| Compound | Symmetry | experiment | Functional | Remark | Result |
|---|---|---|---|---|---|
| Ti<sub>4</sub>AlN<sub>3</sub> | No. 194 | shear modulus = 127 GPa (polycrystal, 295 K, ultrasonic pulse-echo), Young's modulus = 310 GPa, Poisson's ratio = 0.22 (polycrystal, 295 K, ultrasonic pulse-echo) | r²SCAN+D4 | - | polycrystalline shear modulus G 167 GPa; Young's modulus of a randomly oriented polycrystal 399 GPa; isotropic Poisson's ratio 0.192; second-order elastic constant C<sub>11</sub> 445 GPa; second-order elastic constant C<sub>12</sub> 109 GPa; second-order elastic constant C<sub>13</sub> 109 GPa |
| α-Mg3Bi2 | P-3m1 | shear modulus = 13.4 GPa (resonant ultrasound spectroscopy), Young's modulus = 36 GPa (by resonant ultrasound spectroscopy) | revPBE+D3 | - | polycrystalline shear modulus G 19.9 GPa; Young's modulus of a randomly oriented polycrystal 51.7 GPa; isotropic Poisson's ratio 0.302; second-order elastic constant C<sub>11</sub> 69.1 GPa; second-order elastic constant C<sub>12</sub> 38.3 GPa; second-order elastic constant C<sub>13</sub> 24.0 GPa |
| monoclinic zinc tungsten oxide | - | - | PBE+D3 | - | polycrystalline shear modulus G 50.1 GPa; Young's modulus of a randomly oriented polycrystal 135 GPa; isotropic Poisson's ratio 0.346; second-order elastic constant C<sub>11</sub> 221 GPa; second-order elastic constant C<sub>12</sub> 101 GPa; second-order elastic constant C<sub>13</sub> 114 GPa |
| beta-silver monoiodide | No. 186 | shear modulus = 4.39 GPa (wurtzite, 298 K, Hill average of measured single-crystal constants, ultrasonic pulse), Young's modulus = 12 GPa (β), Poisson's ratio = 0.413 (wurtzite, 298 K, Hill average of measured single-crystal constants, ultrasonic pulse), C11 = 29.3 GPa (wurtzite, 298 K), C12 = 21.3 GPa (β, single crystal, 298 K, constant electric field), C13 = 19.6 GPa (β, single crystal, 298 K, constant electric field) | r²SCAN+D4 | - | polycrystalline shear modulus G 4.49 GPa; Young's modulus of a randomly oriented polycrystal 12.8 GPa; isotropic Poisson's ratio 0.430; second-order elastic constant C<sub>11</sub> 36.7 GPa; second-order elastic constant C<sub>12</sub> 28.5 GPa; second-order elastic constant C<sub>13</sub> 26.2 GPa |
| cubic zinc telluride | - | shear modulus = 23.5 GPa, Young's modulus = 61.1 GPa, Poisson's ratio = 0.31, C11 = 71.3 GPa (300 K), C12 = 40.7 GPa (300 K) | revTPSS | - | polycrystalline shear modulus G 23.1 GPa; Young's modulus of a randomly oriented polycrystal 59.4 GPa; isotropic Poisson's ratio 0.288; second-order elastic constant C<sub>11</sub> 66.4 GPa; second-order elastic constant C<sub>12</sub> 36.7 GPa; second-order elastic constant C<sub>13</sub> 36.7 GPa |
| K<sub>2</sub>Zn(CN)<sub>4</sub> (dipotassium tetracyanozincate) | No. 227 | - | PBE0 | - | polycrystalline shear modulus G 4.76 GPa; Young's modulus of a randomly oriented polycrystal 13.1 GPa; isotropic Poisson's ratio 0.372; second-order elastic constant C<sub>11</sub> 25.2 GPa; second-order elastic constant C<sub>12</sub> 13.0 GPa; second-order elastic constant C<sub>13</sub> 13.0 GPa |
| bcc vanadium metal | - | shear modulus = 46.4 GPa, Young's modulus = 127.6 GPa (A2), Poisson's ratio = 0.36 (commercial-purity metal), C11 = 228 GPa (single crystal, 298 K, adiabatic), C44 = 43.15 GPa (cubic, single crystal, 300 K) | r2SCAN | - | polycrystalline shear modulus G 27.8 GPa; Young's modulus of a randomly oriented polycrystal 79.6 GPa; isotropic Poisson's ratio 0.431; second-order elastic constant C<sub>11</sub> 274 GPa; second-order elastic constant C<sub>33</sub> 274 GPa; second-order elastic constant C<sub>44</sub> 15.5 GPa |
| C15 Mo<sub>2</sub>Zr | No. 227 | shear modulus = 66.1 GPa (longitudinal and transverse sound velocities) | HSE06+D3 | - | polycrystalline shear modulus G 74.2 GPa; Young's modulus of a randomly oriented polycrystal 201 GPa; isotropic Poisson's ratio 0.351; second-order elastic constant C<sub>11</sub> 309 GPa; second-order elastic constant C<sub>12</sub> 182 GPa; second-order elastic constant C<sub>13</sub> 182 GPa |
| wulfenite (lead molybdenum oxide) | - | shear modulus = 24.5 GPa (wulfenite, single crystal, 298 K, isotropic average), Young's modulus = 66 GPa, Poisson's ratio = 0.348 (298 K, Hill average from single-crystal elastic constants, ultrasonic pulse), C11 = 108 GPa (experiment of Gabrielyan 1975), C12 = 68 GPa (wulfenite, 298 K), C13 = 52.8 GPa (single crystal) | HSE06+D3 | D3 may have made this false | polycrystalline shear modulus G 27.5 GPa; Young's modulus of a randomly oriented polycrystal 73.5 GPa; isotropic Poisson's ratio 0.335; second-order elastic constant C<sub>11</sub> 114 GPa; second-order elastic constant C<sub>12</sub> 70.5 GPa; second-order elastic constant C<sub>13</sub> 51.9 GPa |
| InTi<sub>2</sub>C MAX phase | - | - | LAK | - | polycrystalline shear modulus G 105 GPa; Young's modulus of a randomly oriented polycrystal 249 GPa; isotropic Poisson's ratio 0.187; second-order elastic constant C<sub>11</sub> 300 GPa; second-order elastic constant C<sub>12</sub> 64.2 GPa; second-order elastic constant C<sub>13</sub> 52.4 GPa |
| hcp Re | P63/mmc | shear modulus = 176 GPa (polycrystal, 293 K), Young's modulus = 460 GPa (hcp, 293 K), Poisson's ratio = 0.26 (hcp), C11 = 616 GPa (hcp), C12 = 270 GPa (single crystal, 298 K, adiabatic), C13 = 195.9 GPa (hexagonal, single crystal, 293 K, ultrasonic) | r²SCAN0 | - | polycrystalline shear modulus G 201 GPa; Young's modulus of a randomly oriented polycrystal 520 GPa; isotropic Poisson's ratio 0.296; second-order elastic constant C<sub>11</sub> 774 GPa; second-order elastic constant C<sub>12</sub> 293 GPa; second-order elastic constant C<sub>13</sub> 222 GPa |
| chalcopyrite copper indium ditelluride | - | Young's modulus = 64 GPa (chalcopyrite, ultrasound), Poisson's ratio = 0.313 | revPBE | - | polycrystalline shear modulus G 18.8 GPa; Young's modulus of a randomly oriented polycrystal 48.5 GPa; isotropic Poisson's ratio 0.289; second-order elastic constant C<sub>11</sub> 54.2 GPa; second-order elastic constant C<sub>12</sub> 30.8 GPa; second-order elastic constant C<sub>13</sub> 30.1 GPa |
| AlB2-type ScB2 | P6/mmm | Young's modulus = 480 GPa (experiment quoted from Levchenko et al.) | B3LYP | - | polycrystalline shear modulus G 197 GPa; Young's modulus of a randomly oriented polycrystal 441 GPa; isotropic Poisson's ratio 0.120; second-order elastic constant C<sub>11</sub> 503 GPa; second-order elastic constant C<sub>12</sub> 55.2 GPa; second-order elastic constant C<sub>13</sub> 58.6 GPa |
| Rb2CuCl4 | Cmce | - | vdW-DF2 | - | polycrystalline shear modulus G 7.44 GPa; Young's modulus of a randomly oriented polycrystal 19.6 GPa; isotropic Poisson's ratio 0.318; second-order elastic constant C<sub>11</sub> 41.1 GPa; second-order elastic constant C<sub>12</sub> 12.9 GPa; second-order elastic constant C<sub>13</sub> 13.0 GPa |
| diamond (carbon) | - | shear modulus = 535 GPa (diamond), Young's modulus = 1200 GPa (diamond, natural diamond), Poisson's ratio = 0.0691 (single crystal), C11 = 1079 GPa (diamond, single crystal, 298 K), C12 = 125 GPa (cubic, single crystal) | optB86b-vdW | - | polycrystalline shear modulus G 519 GPa; Young's modulus of a randomly oriented polycrystal 1115 GPa; isotropic Poisson's ratio 0.0747; second-order elastic constant C<sub>11</sub> 1052 GPa; second-order elastic constant C<sub>12</sub> 129 GPa; second-order elastic constant C<sub>13</sub> 129 GPa |
| MnP-type nickel monosilicide | - | NiSi (Pnma): Young's modulus = 132 GPa (average for polycrystalline thin film) | BEEF-vdW | - | polycrystalline shear modulus G 75.4 GPa; Young's modulus of a randomly oriented polycrystal 196 GPa; isotropic Poisson's ratio 0.298; second-order elastic constant C<sub>11</sub> 260 GPa; second-order elastic constant C<sub>12</sub> 157 GPa; second-order elastic constant C<sub>13</sub> 86.5 GPa |